1. MgHf2C (R-3m): r2SCAN-L (remark: doubtful: it includes the strain energy of another functional's geometry) ΔHf -0.56 eV atom⁻¹
2. Hf6CN (P312, no. 149): PBEsol S-wave velocity of the polycrystalline material 2.464 km/s, θD from the mean sound velocity 316.2 K
3. Ti3VN4 (Pm-3m, no. 221): SCAN ΔHf -1.82 eV atom⁻¹
4. Cs3AuO (P63/mmc, no. 194): r2SCAN ΔHf -0.86 eV atom⁻¹
5. SrCa2CuF8 (P-1, no. 2), neutral H interstitial defect, calculated in a cell of 36 atoms: r2SCAN net magnetic moment of the simulation cell (spin only) 2 μ_B, maximum site-projected spin moment 0.632 μ_B
6. BaCuGa2 (Cmcm, no. 63): PET-MAD-S 1.6 (machine-learned potential) V/N 22.8 Å3/atom
7. SnPt3S4Se4 (Cm, no. 8): optB88-vdW (remark: doubtful: the gap is so narrow that the bands may be inverted) average electron effective mass 0.43 m₀
8. Na2PtO3 (C2/m, no. 12): HSE06 average distance from Pt to its 6 nearest neighbors 2.047 Å
9. vysotskite (PdS) (P42/m, no. 84), Na substituting for Pd (site 1 of 3), Na doping level: 6.25%: r2SCAN unit-cell edge length a 6.519 Å, unit-cell parameter c 6.625 Å, average distance from the impurity site to the 4 nearest atoms 2.636 Å, relative change in volume per atom 1.150 %
10. As2SO (P-1): SCAN+rVV10 ΔHf -0.43 eV atom⁻¹
11. Cu2Ga2STe3 (C2): HSE06 calculated largest gap near EF 1.460 eV, calculated HOMO-LUMO gap 1.460 eV
12. Sc3Ir2In3 (P-62m), (10-10) surface, 19.2 Å film: PBEsol work function φ 3.55 eV
13. Mg3Ag2Al7 (R-3m, no. 166), neutral Mg vacancy (20-fold site), vs. pure elements, 48 atoms/cell: r2SCAN (remark: doubtful) ΔEf 0.93 eV
14. MgZn3Pt6Si2 (R3m, no. 160): PBEsol (remark: doubtful: the cell and its end members may not have kept one structure) formation energy referenced to the R-3m phases of Mg2Pt3Si and Zn2Pt3Si -6.033 meV per atom
15. Ag2HgBr2I2 (C2, no. 5), Zn substituting for Ag (site 1 of 2), 1 out of 10: r2SCAN substitution energy E_sub 0.01 eV
16. NaAg2InCl6 (R3, no. 146), Cd substituting for In, Cd doping level: 25%: MS1 maximum site-projected spin moment 0.131 μ_B
17. VMoMnFeAl (R3m, no. 160), (11-20) slab, 4.1 Å thick film: HISS D(E) averaged from about 0.2 eV below to about 0.2 eV above EF 0.569 states/eV per atom
18. MgLa2Pd3As4 (P-4m2, no. 115), Cd substituting for Mg, 1 out of 4: OFR2 D(E) averaged from about 0.4 eV below to about 0.4 eV above EF 0.349 states/eV per atom
19. Ba3PbCu4Te8 (I4mm): MACE-MPA-0 (machine-learned potential) V/N 31.4 Å3/atom
20. LaYCu2Si2, film with its surfaces parallel to the (11-20) planes, ≈8-Å-thick layer with the outermost Cu substituted by Au, indices in the ordered crystal's lattice basis: HSE06 calculated band gap 0.00 eV
21. In2Al3PAs4 (Cm, no. 8), (0 1 0) slab, 4.1 Å thick film: HSE12 calculated band gap 2.84 eV
22. rocksalt TiN (Fm-3m, no. 225), Ga substituting for Ti, 1 out of 16: r2SCAN unit-cell edge length a 4.242 Å, average distance from the impurity site to the 6 nearest atoms 2.096 Å, relative change in volume per atom 0.132 %
23. chalcopyrite AgAlSe2 (I-42d), Cd substituting for Ag, 1 in 10: HSE06 calculated largest gap near EF 2.075 eV, calculated HOMO-LUMO gap 0.000 eV [experiment: undoped AgAlSe2 (I-42d): band gap = 2.55 eV]
24. Au2AgIn2Sn (P-4m2, no. 115), neutral Sn-on-Ag antisite defect, vs. pure elements, 24 atoms/cell: optB88-vdW (remark: doubtful: it includes the strain energy of another functional's geometry) ΔEf -0.20 eV